Calculated properties

| Formula | Space group | Case | Functional | Result | measured |
|---|---|---|---|---|---|
| F4 Sn1 | I4/mmm, #139 | - | r²SCAN+D3(BJ) | volume 13 Å³ per atom | volume = 13.01 Å³/atom (diffraction) |
| As1 Fe2 | P4/nmm, #129 | nickel-for-iron substitution (12-fold site), site fraction 1/16 | PBEsol | lattice constant a 3.548 Å; lattice constant c 5.812 Å; mean distance from the doped site to its 12 nearest neighbours 2.502 Å; change in volume per atom -0.724 % | - |